Simulation summary

Compound	Symmetry	System	measured	Theory	Result
cubic ReO3	#221	at 5 GPa	-	revPBE	D(E) averaged from about 0.2 eV below to about 0.2 eV above E_F 0.216 states/eV per atom; average band velocity magnitude at E_F 8.778 10⁵ m/s
MgO	Fm-3m	-1.2% biaxial strain in the (111) plane	unstrained MgO (rock-salt, Fm-3m): band gap = 7.8 eV (approximate)	GW (G₀W₀@PBE)	computed min. direct gap 7.355 eV
TiAlN2	P4/nmm	-	-	TPSS	D(E) averaged from about 0.2 eV below to about 0.2 eV above E_F 0.196 states/eV per atom
AlB2-type ZrB2	-	-	formation enthalpy = -76.7 kcal/mol (reference value adopted for thermochemical estimates)	PBEsol	heat of formation -1.08 eV per atom
c-BP	-	-	volume = 11.68 Å³/atom (diffraction)	PBEsol	volume 11.6 Å³/atom
Li2CN2	I4/mmm	-	-	LDA	electron effective mass m* 0.70 m_0
B2 YZn	Pm-3m	+1.5% uniaxial strain along [001]	-	PBEsol	D(E) averaged from about 0.2 eV below to about 0.2 eV above E_F 1.153 states/eV per atom; average band velocity magnitude at E_F 2.855 10⁵ m/s; Drude ħω_p (rms average over x, y and z) 4.069 eV; in-plane Drude plasma frequency 3.945 eV; Drude plasma energy ħω_p along the c axis 4.305 eV; bulk resistivity × MFP, directional mean 10.86 10⁻¹⁶ Ω m²
rhombohedral Sc2InYN4	#166	-	-	PBE	hole effective mass (harmonic mean over directions) 0.427 m_0